First-principles data

crystal  symmetry  theory  mean atomic volume [Å^3/atom]  observed
Ba2ZrS4  I4/mmm  DFT (r2SCAN)  28.2  -
α-NaFeO2-type SrHfN2  R-3m  rev-vdW-DF2  14.2  -
hexagonal rubidium molybdenum sulfide (RbMo3S3)  P63/m  r²SCAN+rVV10  21.8  -
NaSrDyWO$_{6}$  F-43m, cubic  r²SCAN+rVV10  13.9  -
Th$_{2}$NiC$_{2}$  I4/mmm, tetragonal  r²SCAN+rVV10  17.3  -
layered lithium cobalt oxide  -  r²SCAN+rVV10  7.9  volume = 8.04 Å³/atom (298 K, diffraction)
Sc$_{4}$Mg$_{3}$Al  P4/mmm, tetragonal  DFT (r2SCAN)  22.1  -
Ba$_{3}$Sr$_{4}$O$_{7}$  Immm, orthorhombic  DFT (r2SCAN)  19.0  -
VReBe4  F-43m  DFT (r2SCAN)  9.6  -
BaTi$_{5}$O$_{11}$  P2$_{1}$/c, monoclinic  DFT (r2SCAN)  11.9  volume = 11.77 Å³/atom (diffraction)
CdZn$_{3}$S$_{4}$  P-43m, cubic  DFT (r2SCAN)  20.9  -
TlBiSe$_{2}$  R-3m, rhombohedral  r²SCAN+rVV10  29.5  -
Co$_{4}$InAs$_{3}$  Imm2, orthorhombic  r²SCAN+rVV10  13.9  -
HfZr$_{2}$Ir$_{3}$  Cmcm, orthorhombic  DFT (r2SCAN)  18.0  -
CeCuAl4  Cmcm  DFT (r2SCAN)  18.2  -
NiAsO$_{3}$  P-1, triclinic  r²SCAN+U  11.9  -